## beta-Mg2Si, under biaxial strain of -0.75% in the (001) plane
DFT (PBEsol) results
remark: without LO-TO splitting
highest zone-center phonon frequency: 287 cm-1
experimental value: unstrained Mg2Si (Fm-3m): highest zone-centre phonon 267 cm⁻¹ (at 300 K)

## ClNa, pressurized to 6 GPa
PET-OMat-S (machine-learned potential) results
volume: 19.4 Å³/atom
experimental value: ClNa (Fm-3m) at ambient pressure: volume 22.43 Å³/atom (diffraction)

## AlBPSb in P3m1
rSCAN results
volume: 19.4 Å³/atom

## ScNi2Sn in Fm-3m, on the lattice of ScPd2Sn
r2SCAN meta-GGA results
net magnetic moment: 0.00 μB/atom

## CHfNTa in P3m1, No. 156
MACE-MPA-0 (machine-learned potential) results
formation energy: -1.15 eV/atom

## rocksalt BaTe in Fm-3m, No. 225, pressurized to 3 GPa
HSE06@PBE results
calculated band gap: 1.95 eV

## AlBaGeH in P3m1, No. 156
LDA (VWN) results
mean electron effective mass: 0.25 m_e

## rocksalt CTi in Fm-3m, No. 225, under biaxial strain of -1.2% in the (001) plane
GFN1-xTB (tight binding) results
energy relative to the unstrained cell: 4.484 meV/atom
mean in-plane stress, positive in tension: -6.410 GPa

## In3NP2 in P3m1
DFT (PBEsol) results
volume: 21.9 Å³/atom

## Al2TaTi in P4/mmm, No. 123, 1/1 SL
r2SCAN meta-GGA results
phonon-limited resistivity at 300 K: 14.4 μΩ cm

## 2H-S2Sn, under biaxial strain of -1.5% in the (0001) plane, other dimensions fixed
LDA (VWN) results
hole mass (harmonic mean over directions): 0.757 m_e

## Al2Mo in P6/mmm, No. 191
DFT (PBEsol) results
elastic Debye temperature: 489.2 K

## NiAs-type PV in P6_3/mmc, No. 194
r2SCAN meta-GGA results
remark: doubtful
mean Fermi velocity: 2.420 10⁵ m/s

## defect chalcopyrite HgIn2Te4
DFT (PBEsol) results
calculated band gap: 0.47 eV
experimental value: band gap 0.86 eV (defect chalcopyrite (uncertain), 298 K)

## rocksalt CTa, pressurized to 7.5 GPa
DFT-LDA results
elastic constant C44: 191.2 GPa
Poisson's ratio (Hill average): 0.238
longitudinal speed of sound in a polycrystal: 6.914 km/s
transverse speed of sound in a polycrystal: 4.055 km/s
elastic Debye temperature: 609.1 K
experimental value: CTa (B1, Fm-3m) at ambient pressure: C44 153 GPa (single crystal, ultrasonics); CTa (face centered cubic, Fm-3m) at ambient pressure: Poisson's ratio 0.24; CTa (rock salt, Fm-3m) at ambient pressure: Debye temperature 590 K (powder, calorimetric, specific heat)

## AsAuGaP in P3m1, No. 156, at the lattice parameters of InGaPAs
DFT (PBEsol) results
mean distance to the nearest neighbour: 2.463 Å
mean distance from the Au site to its 4 nearest neighbours: 2.502 Å

## rocksalt AsSc, pressurized to 15 GPa
r2SCAN meta-GGA results
remark: without LO-TO splitting
highest zone-center phonon frequency: 302 cm-1

## ordered Ga0.5Al0.5N in P3m1, No. 156, at the lattice parameters of InAlN2
DFT (PBE) results
mean electron effective mass: 0.16 m_e

## rocksalt InTe, pressurized to 2 GPa
PW91 results
density of states within about 0.2 eV of the Fermi level: 0.467 states/eV per atom
mean Fermi velocity: 9.898 10⁵ m/s

## hexagonal Na3P in P63/mmc
r2SCAN meta-GGA results
volume: 23.2 Å³/atom
experimental value: volume 23.32 Å³/atom (165 K, diffraction)

## B2 AlNi in Pm-3m, No. 221
DFT (PBEsol) results
density: 6.069 g/cm³
mean distance to the nearest neighbour: 2.478 Å
lattice constant a: 2.862 Å
mean distance from the Ni site to its 8 nearest neighbours: 2.478 Å
experimental value: density 5.9 g/cm³ (B2), a = 2.887 Å (B2 (CsCl type), stoichiometric)

## NbMo2 in P-3m1
DFT (PBE) results
density of states within about 0.2 eV of the Fermi level: 0.532 states/eV per atom
mean Fermi velocity: 7.753 10⁵ m/s

## C2Sc in P6/mmm, No. 191
revPBE results
volume: 8.5 Å³/atom

## zinc-blende GaP in F-43m, -2% biaxial strain in the (111) plane
PBE+D4 results
calculated band gap: 1.39 eV
experimental value: unstrained GaP (zincblende, F-43m): band gap 2.27 eV (300 K, indirect)

## half-Heusler AuMgSn
DFT-LDA results
volume: 21.4 Å³/atom
experimental value: volume 21.95 Å³/atom (diffraction)

## antifluorite K2Te, uniaxial strain ε = -1% along [001]
WC results
mean electron effective mass: 0.29 m_e

## In3Pt2 in P-3m1, No. 164
r2SCAN meta-GGA results
resistivity times mean free path, ρλ (along c): 28.85 10⁻¹⁶ Ω m²

## AlGaN3Sc in I4mm, No. 107
DFT (PBEsol) results
elastic constant C13: 159.7 GPa
elastic constant C33: 374.5 GPa
elastic constant C44: 194.9 GPa
Poisson's ratio (Hill average): 0.217
longitudinal speed of sound in a polycrystal: 9.095 km/s
transverse speed of sound in a polycrystal: 5.470 km/s

## tetragonal perovskite O3PbTi
DFT (PBEsol) results
shear modulus (Hill average): 41.72 GPa
Young's modulus (Hill average): 105.0 GPa
elastic constant C11: 240.7 GPa
elastic constant C12: 103.4 GPa
elastic constant C13: 72.49 GPa
experimental value: Young's modulus 81 GPa (298 K), C11 235 GPa (perovskite, 300 K, Brillouin scattering), C12 101 GPa (single crystal, Brillouin scattering), C13 77 GPa (single crystal, Brillouin scattering)

## half-Heusler LiCdAs in F-43m
r2SCAN+rVV10 results
hole mass (harmonic mean over directions): 0.093 m_e

## CuAu-ordered In0.5Ga0.5P in P-4m2, No. 115
PET-OMAD-S (machine-learned potential) results
shear modulus (Hill average): 34.58 GPa
Young's modulus (Hill average): 89.19 GPa
highest zone-centre vibration of the computed cell: 334.4 cm⁻¹
energy of mixing from InP and GaP in the F-43m structure: 21.75 meV/atom
Poisson's ratio (Hill average): 0.290
longitudinal speed of sound in a polycrystal: 5.087 km/s

## hawleyite (CdS)
DFT (PBE) results
volume: 26.0 Å³/atom
experimental value: volume 24.81 Å³/atom (diffraction)